Computed values

G0W0 from PBE run on orthorhombic cesium tin iodide CsSnI3 in Pnma, structure relaxed with r2SCAN+rVV10 (remark: it relaxed far from the starting structure) finished: computed bandgap = 1.41 eV
HSE06+D3 run on BiCu3O2(SeO3)2Cl in Pmmn finished: net spin moment = 0.20 Bohr magnetons per atom
LAK run on L12 FePt3 in Pm-3m finished: mean atomic volume = 15.4 Å³ per atom [observed: volume 14.42 Å³/atom (diffraction)]
BEEF-vdW, Reuss's bound, as under hydrostatic pressure run on rhodochrosite (MnCO3) in R-3c finished: bulk modulus = 86 GPa [observed: bulk modulus 107 GPa (calcite structure, powder, 300 K, high-pressure energy-dispersive XRD)]
OFR2 run on orthorhombic Tl3PS4 in Pnma finished: lattice parameter along the a axis = 8.781 Å, b-axis lattice constant = 10.741 Å, unit cell dimension c = 8.987 Å [observed: a = 8.733, b = 10.849, c = 8.959 Å (diffraction, on the paper's own axes)]
GGA-PBEsol run on helvine (Be3Mn4Si3O12S) finished: bulk modulus = 118 GPa [observed: bulk modulus 111 GPa (helvite, single crystal, single-crystal compression)]
r²SCAN run on schreibersite (Fe3P) finished: formation energy = -0.26 eV/atom [observed: formation enthalpy -164.1 kJ/mol (298 K, relative to white phosphorus)]
PBE+U run on M-type hexaferrite BaFe12O19 finished: computed direct gap E_g^dir = 1.69 eV
B3LYP run on orthorhombic Cu3PS4 in Pmn21 finished: mean atomic volume = 18.6 Å³ per atom [observed: volume 17.52 Å³/atom (diffraction)]
GGA-PBE run on cubic Laves phase NbCr2 finished: spin magnetic moment μ_S on the niobium atom = 0.00 Bohr magnetons, spin magnetic moment μ_S on the chromium atom = 0.00 Bohr magnetons
an optimally tuned hybrid run on zircon DyVO4, geometry optimized with r2SCAN (remark: 4f levels left out) finished: computed bandgap = 5.15 eV [observed: band gap 3.65 eV (powder, diffuse reflectance)]
HSE run on PtS in P42/mmc finished: computed bandgap = 1.71 eV [observed: optical gap 0.8 eV (tetragonal, B17, polycrystal)]
r²SCAN+D4 run on monoclinic cesium cadmium indium telluride CsCdInTe3 in C2/c finished: formation energy = -0.80 eV/atom
GGA-PBE run on triclinic cesium copper sulfide CsCuS6 in P-1 (remark: it relaxed far from the starting structure) finished: lattice parameter along the a axis = 7.625 Å, b-axis lattice constant = 11.422 Å, unit cell dimension c = 11.409 Å, unit-cell parameter α = 75.23 degrees, ∠(a, c) = 83.11 degrees, γ = 77.19 degrees
MS2 run on La4Cu6MnS10 in P-1 finished: lattice parameter along the a axis = 6.544 Å, b-axis lattice constant = 7.270 Å, unit cell dimension c = 8.808 Å, unit-cell parameter α = 83.41 degrees, ∠(a, c) = 74.28 degrees, γ = 89.75 degrees
r²SCAN0 run on C-type Dy2O3 (remark: 4f levels left out) finished: computed bandgap = 6.56 eV [observed: band gap 4.9 eV (optical edge)]
HISS run on rock-salt RbCl in Fm-3m, on the r2SCAN+rVV10 structure finished: computed direct gap E_g^dir = 7.02 eV [observed: band gap 8.3 eV]
optB86b-vdW run on Bi3O4Cl in C2/c finished: mean atomic volume = 18.6 Å³ per atom [observed: volume 18.66 Å³/atom (293 K, diffraction)]
r²SCAN run on wurtzite GaN in P63mc (remark: the highest of several in any direction) finished: wavenumber of the LO mode at the zone centre = 741 cm-1 [observed: zone-centre LO phonon 743 cm⁻¹ (wurtzite, E1)]
HSE06+D3 run on Li2GeO3 in Cmc21 finished: computed bandgap = 5.85 eV [observed: optical gap 6.0 eV]
r²SCAN-L run on orthorhombic cesium silver vanadium sulfide Cs2AgVS4 in Fddd finished: formation energy = -1.14 eV/atom
BLYP run on B2 LaAg finished: bulk modulus = 46 GPa [observed: bulk modulus 48.9 GPa (270 K, from measured elastic constants)]
BEEF-vdW run on orthorhombic sodium iron oxide NaFeO2 in Pna21 finished: computed direct gap E_g^dir = 1.80 eV
AM05 run on ZnCr2Se4 in Fd-3m finished: formation energy = -0.50 eV/atom